With vdW-DF3-opt2, we obtain for Sc8BiSb3S4 (Fmm2) a formation energy per atom of -1.4 eV/atom.
With DFT (r2SCAN), we obtain for Tl2LiAgI2Cl2 (Pmm2) a formation energy per atom of -1.0 eV/atom.
With DFT-PBEsol, we obtain for ScTiCo2 (Fm-3m) an average volume per atom of 14 Å3/atom.
Measurements on LiTaO3 (R3c) find a band gap of 4.5 eV (UV absorption edge). With hybrid DFT (HSE06), we obtain for ferroelectric LiTaO3 (R3c) a calculated widest DOS gap near the Fermi level EF of 5.293 eV and a calculated energy separation between the highest filled and lowest empty states of 5.293 eV.
Calculations on the (110) facet of TaNb2Al (P4/mmm) (d_slab = 11.9 Å) with optPBE-vdW yield a D(E) averaged from about 0.2 eV below to about 0.2 eV above EF of 0.971 states/eV per atom.
Calculations on CsRb4I5 (R-3m) with DFT (LDA) (remark: doubtful: it includes the strain energy of another functional's geometry) yield a formation energy per atom of -1.8 eV/atom.
With HISS, we obtain for the (110) facet of HfV2O6 (C2/m) (d_slab = 12.9 Å) (remark: doubtful: it includes the strain energy of another functional's geometry) a surface formation energy of 1.0 J/m2.
Calculations on a V(B) (q = 0) center (9-fold site) in W3CoB3 (Cmcm) (42-site supercell) with DFT (r2SCAN) yield a D(E) averaged from about 0.4 eV below to about 0.4 eV above EF of 0.434 states/eV per atom.